When SrAl2P2 (space group P63/mmc) is calculated with HSE06, the computed least direct gap is 2.04 eV.
We ran r2SCAN+rVV10 on Be2H4NBr (space group #5) and found that its net magnetic moment is 0.0 μB per atom.
When ScLuN2 (space group #123) is calculated with r2SCAN+rVV10, the volume is 12 Å³ per atom.
We ran r2SCAN+rVV10 on K6OI2 (space group #225) and found that its volume is 39 Å³ per atom.
We ran r²SCAN on V4Cu3S8 (space group #8) and found that its volume is 17 Å³ per atom. Measurements on it find a volume of 16.02 Å³/atom (diffraction).
We ran r2SCAN+U on FeRhF8 (space group C2/m) and found that its volume is 13 Å³ per atom.
We ran HSE06 on LiBC (space group P63/mmc) and found that its computed band gap is 1.6 eV.
When TiBa2O4 (space group #63) is calculated with r²SCAN, the formation energy is -3.3 eV per atom. Experiment gives TiBa2O4 (P21/c) a formation enthalpy of -2243 kJ/mol, or -3.3211 eV/atom (298 K).
We ran r2SCAN linear response on Fe2Sr3O5Br2 (space group #139) and found that its magnon bandwidth by linear response is 131 meV, its Curie-Weiss temperature by linear response is -1221 K and its magnon speed by linear response is 47.1 km/s.
When Cu3Mn3BAs2 (space group #189) is calculated with r²SCAN, the volume is 13 Å³ per atom.
When Mg3H(BH4)5 (space group Cc) is calculated with r²SCAN, the density is 0.86 g/cm³, the energy above competing phases is 16 meV/atom and the cohesive energy is 3.17 eV/atom.
We ran r²SCAN on ZnPdFe2Mn2 (space group #8) and found that its density is 8.13 g/cm³, its energy above competing phases is 118 meV/atom, its cohesive energy is 3.66 eV/atom and its states at Fermi level is 0.48 per eV per atom.